compound  space group  system  measured  method  remark  result
CNNaO  R3m, no. 160  -  volume 13.93 Å³/atom (diffraction)  DFT (LDA)  -  mean atomic volume 13 Å³/atom
MnRu₂Ti  P4/mmm, no. 123  -  -  DFT (r2SCAN)  -  computed band-gap energy 0.0 eV
NiO₃Zr  R-3, no. 148  -  -  GAM  -  me* 2.26 m0
hcp Cu  P6₃/mmc, no. 194  -  Cu (Fm-3m): bulk modulus 139 GPa (99.90% pure)  MACE-MPA-0 (machine-learned potential)  -  incompressibility 130 GPa
As₂Ba₃N  P-62m, no. 189  -  -  PET-OMat-S+D3(BJ) (machine-learned potential)  -  lowest zone-center optical phonon frequency (negative if imaginary) 31.05 1/cm
Al₄AsInPSb₃  P1, no. 1  P1-ordered, unlike-pair fraction 60%  -  LAK  doubtful: it includes the strain energy of another functional's geometry  formation enthalpy -0.3 eV per atom
AgCu₂Fe  I-4m2, no. 119  -  -  HSEsol  -  density of states within about 0.2 eV of the Fermi energy 0.203 states/eV per atom; spin polarization ratio near the Fermi energy 11.70 %; highest spin moment of any atom 3.458 μB
MoOsTa₂  Fm-3m, no. 225  -  -  DFT (PBEsol)  -  density of states within about 0.2 eV of the Fermi energy 0.274 states/eV per atom; average Fermi velocity 5.020 10⁵ m/s
Ge₃Hf₄SiTi₂  Amm2, no. 38  ε_[100] = -2.4%, uniaxial  -  DFT (LDA)  -  computed band-gap energy 0.0 eV
GeTe₃  P4/mmm, no. 123  -  -  MACE-MPA-0 (machine-learned potential)  without LO-TO splitting  ω_max(Γ) 125 1/cm
CHf₄NZr₄  C2/m, no. 12  -  -  DFT (PBEsol)  -  a-axis lattice constant 21.44 angstrom; unit cell dimension b 3.194 angstrom; c 5.520 angstrom; ρ 10.04 g/cm3; ⟨dNN⟩ 2.602 angstrom; angle between the a and c axes of the conventional cell 104.9 deg
LaO₄Ta  Cmc2₁, no. 36  -  -  DFT (r2SCAN)  -  maximum first-shell bond length around tantalum 2.093 angstrom